DFT results

We ran PET-OMat-S (machine-learned potential) on KYCoCl6 [P312] and found that its lowest optical phonon frequency at Γ (imaginary shown as negative) is 51.06 cm^-1. When MnFe8Ni3 [Pmmm] (on the lattice of MnFe8Pd3) is calculated with PBEsol, the DOS near E_F (about ±0.4 eV) is 1.020 states/eV per atom, the spin polarization ratio near the Fermi energy is -48.42 % and the maximum site-projected spin moment is 3.286 μ_B. When Ir₈Ge [I4/mmm] is calculated with SevenNet-l3i5 (machine-learned potential) (remark: without LO-TO splitting), the ω_max(Γ) is 191 cm^-1. We ran HSE06 on PtVGeSi [P4mm] (remark: doubtful) and found that its average Fermi velocity is 4.181 10⁵ m/s. When Hf2Ti2Ge3 [C2/m] is calculated with r2SCAN, the volume per atom is 17.7 Å³/atom. When GaB4N3P2 [R3m] is calculated with HSE06, the calculated smallest direct gap is 1.743 eV. We ran LDA on 1T-SnSe₂ [P3̄m1] and found that its ΔE (vs. I4/mcm phase) is -110.0 meV atom⁻¹. When NaLuTe₂ [R3̄m] is calculated with r2SCAN, the calculated smallest direct gap is 2.741 eV. When Ti₄Cu₃ [I4/mmm] is calculated with PBEsol, the E_form is -0.12 eV/atom. We ran TASK on HfSn₂TiS₈ [C2/m] and found that its calculated smallest direct gap is 0.898 eV. We ran PBEsol+DMFT on Zr₂Ta₃NbN₂ [P4mm] ((001) in-plane biaxial strain of -0.8%) and found that its largest lasting magnetic moment of any d shell in the paramagnetic regime is 0.086 μ_B, its largest instantaneous d-electron local moment is 1.717 μ_B and its quasiparticle mass enhancement factor m*/m_b is 1.015. We ran PBEsol on Co₅Ti₆ [Immm] (at the lattice parameters of Co₅Al₆) and found that its DOS near E_F (about ±0.4 eV) is 1.103 states/eV per atom, its Hill-averaged shear modulus G_H is 50.54 GPa, its modulus of elasticity (Hill average) is 141.9 GPa, its isotropic Poisson ratio (VRH) is 0.404, its longitudinal sound velocity v_l (polycrystalline) is 6.572 km/s and its isotropic aggregate V_S is 2.639 km/s. We ran SevenNet-l3i5 (machine-learned potential) on Li₉BiSb₂ [Immm] ((001) biaxial strain, ε_∥ = +1.5%, ε_⊥ = 0) and found that its ΔE vs. the undeformed cell is 2.212 meV atom⁻¹ and its direction-averaged in-plane stress σ_ip (positive for tension) is 1.258 GPa. We ran r2SCAN on FeIn₃ [P4₂/mnm] and found that its isotropic Poisson ratio (VRH) is 0.256, its longitudinal sound velocity v_l (polycrystalline) is 4.378 km/s, its isotropic aggregate V_S is 2.506 km/s and its θ_D from the mean sound velocity is 301.4 K. In experiments on CO2 (Pa-3) at ambient pressure, the volume is 14.82 Å³/atom (150 K, diffraction). When CO₂ [P4₂/mnm] (0.5 GPa) is calculated with HSE06+D3 (remark: doubtful: two programs disagree under rVV10), the volume per atom is 14.3 Å³/atom. We ran r2SCAN on InGaAs₂ [P3m1] ((101̄0) in-plane biaxial strain of +2.4%) and found that its volume per atom is 26.5 Å³/atom. We ran r²SCAN+D3(BJ) on TiPtTe4 [P2/m] and found that its average of the 3 shortest interatomic distances from the Te site is 2.740 Å. We ran WC on Ba₂CoZnO₂S₂ [P3m1] (at the lattice parameters of Sr₂CoZnO₂S₂) and found that its net magnetization is 0.37 μB per atom. We ran r2SCAN on TiSnN₂H₂ [P4mm] and found that its E_form is 0.06 eV/atom. When MgNiSn₂O₆ [R3] (spin-unpolarized) is calculated with PBEsol+U, the total energy relative to the FM-initialised calculation is 2494 meV per Ni atom. We ran SevenNet-l3i5 (machine-learned potential) on RuIrCo₄ [C2/m] and found that its E_form is 0.37 eV/atom. When VZn3 [P63/mmc] (on the lattice of VAu3) is calculated with LDA, the DOS near E_F (about ±0.2 eV) is 1.026 states/eV per atom and the maximum site-projected spin moment is 2.217 μ_B. We ran PBEsol on Ag₂HgSiS₂Te₂ [C2] and found that its E_form is -0.19 eV/atom. When GdAu₂Mg [Fm3̄m] (at the lattice parameters of GdAu₂Li) is calculated with HSE06, the calculated bandgap is 0.00 eV.